First-principles data

Compound & Space group & System & Theory & Remark & Result & expt. \\
\hline
Ni$_{2}$Hf$_{3}$Si$_{3}$ & Cmcm, #63 & biaxially strained by +0.5% in the (001) plane & PET-OMat-S (machine-learned potential) & - & volume per atom 15.4 A^3/atom & unstrained Ni2Hf3Si3 (Cmcm): volume 15.35 Å³/atom (diffraction) \\
CuO & P42/mnm & - & DFT-PBEsol & doubtful: the cell is unstable against strain in DFT & elastic constant C$_{11}$ 172.7 GPa; elastic constant C$_{12}$ 140.3 GPa; elastic constant C$_{13}$ 133.4 GPa; elastic constant C$_{33}$ 174.7 GPa; elastic constant C$_{44}$ -169.1 GPa & - \\
2H-TaS2 & P63/mmc & - & PBE+D3(BJ) & - & density of electronic states g(E) within roughly 0.2 eV on either side of the Fermi level 0.752 states/eV per atom & - \\
pre-perovskite PbTiO3 & I4/m & - & rVV10 & doubtful: it includes the strain energy of another functional's geometry & ΔH$_{f}$ -2.53 eV per atom & PbTiO3 (P4mm): formation enthalpy -1194 kJ/mol (298 K, Kubaschewski's thermochemical tables) \\